Simulation summary

At the GW (G₀W₀@HSE06) level, Na₄SiGeO₆ (Cm, monoclinic) (superlattice with 2/2 periodicity) shows a calculated band gap of 6.8 eV.
At the MS2 level, AgAu (Pmma, orthorhombic) (superlattice with 1/1 periodicity) shows a density of states within about 0.4 eV of the Fermi level of 0.287 states/eV per atom.
According to DFT-PBEsol, HgGeSb₂ (I4̄2d, tetragonal) has a density of states within about 0.4 eV of the Fermi level of 0.129 states/eV per atom.
According to B3LYP, silver gallium selenide (AgGaSe₂) (P4̄m2, tetragonal) has a calculated band gap of 1.2 eV. When AgGaSe2 (I-42d) is measured, the band gap is 1.83 eV.
At the DFT-PBEsol level, Ni₄Si (I4/m, tetragonal) shows a volume of 10 Å³/atom.
At the PET-OMat-S (machine-learned potential) level, Ag₂Sb₂TeSe (P2₁/c, monoclinic) (superlattice with 2/2 periodicity) shows a formation energy of -0.1 eV/atom.
According to DFT-PBEsol, CoIn2 (P4/mmm) has a calculated band gap of 0.0 eV.
At the rSCAN level, Sc₄InGaS₂ (P3̄m1, trigonal) (superlattice with 2/2 periodicity) shows a density of states within about 0.4 eV of the Fermi level of 0.516 states/eV per atom.
According to BEEF-vdW, ZrHfCrSe (Pmma, orthorhombic) (superlattice with 2/2 periodicity) has a density of states within about 0.4 eV of the Fermi level of 0.789 states/eV per atom, a spin polarisation near the Fermi level of 10.16 % and a largest spin moment on one atom of 2.971 μB.
According to DFT-PBEsol, ZrSn (Cmcm) has a calculated band gap of 0.0 eV.
At the hybrid DFT (HSE06) level, SiGeO₄ (I4̄, tetragonal) (superlattice with 1/1 periodicity) (remark: doubtful: two programs disagree under PBEsol) shows a hole mass (harmonic mean over directions) of 4.673 m_e.
According to SCAN+rVV10, TiCuAu (P6/mmm) (1 + 1 superlattice) has a density of states within about 0.4 eV of the Fermi level of 0.646 states/eV per atom.
At the SevenNet-0 (machine-learned potential) level, HfTiCu₃ (P4mm, tetragonal) (superlattice with 1/1 periodicity) shows a shear modulus (Hill average) of 27.31 GPa, a Young's modulus (Hill average) of 76.80 GPa, a highest zone-centre vibration of the computed cell of 283.2 cm⁻¹ and a Poisson's ratio (Hill average) of 0.406.
According to DFT (r2SCAN), Cs₃Cu₂I (P4/mmm, tetragonal) has a lattice constant a of 4.587 Å, a lattice constant c of 12.44 Å, a density of 4.141 g/cm³, a mean distance to the nearest neighbour of 3.377 Å and a mean distance from Cu to its nearest neighbour of 2.488 Å.
According to hybrid DFT (HSE06), an ultrathin sheet of Mn₂SSe₂ (two monolayers stacked with a 180° twist, selenium above selenium) has a magnetic moment of 1.6 μB/atom.
According to MACE-MPA-0 (machine-learned potential), Ba₄SbBiO (I4mm, tetragonal) has a shear modulus (Hill average) of 15.72 GPa, a Young's modulus (Hill average) of 39.46 GPa, an elastic constant C11 of 51.54 GPa, an elastic constant C12 of 19.23 GPa, an elastic constant C13 of 13.42 GPa and an elastic constant C33 of 47.47 GPa.
At the sX-LDA level, aluminum antimonide (AlSb) (P4₂/mnm, tetragonal) shows a calculated band gap of 1.0 eV. In experiments on AlSb (F-43m), the band gap is 1.62 eV (300 K).
According to DFT (r2SCAN), TiVB2 (Pmc21) (2 + 2 superlattice) has a volume of 10 Å³/atom.
At the DFT-PBEsol level, CsRbAg₂Cd₂Se₄ (P4̄m2, tetragonal) (superlattice with 2/2 periodicity) shows an electron effective mass of 0.13 m_e.
At the DFT (r2SCAN) level, LaScPd₂InGa (P2/c, monoclinic) (superlattice with 2/2 periodicity) shows a density of 7.558 g/cm³, a mean distance to the nearest neighbour of 2.749 Å, a lattice constant a of 7.013 Å, a lattice constant b of 9.213 Å, a lattice constant c of 7.906 Å and a β of the conventional cell of 90.45 °.
According to DFT (r2SCAN), CaPd2GeSi (I4mm) has a density of states within about 0.4 eV of the Fermi level of 0.492 states/eV per atom.
At the hybrid DFT (HSE06) level, MnP-type PdGe (Pnma) shows a calculated band gap of 0.0 eV.
According to SG4, Ni₄AlGaSi₂Ge₄ (P1, triclinic) (superlattice with 1/1 periodicity) has a density of states within about 0.4 eV of the Fermi level of 0.256 states/eV per atom.
According to PET-OMat-S (machine-learned potential), TaWRu₄In₂ (P3̄m1, trigonal) (superlattice with 3/3 periodicity) has a volume of 16 Å³/atom.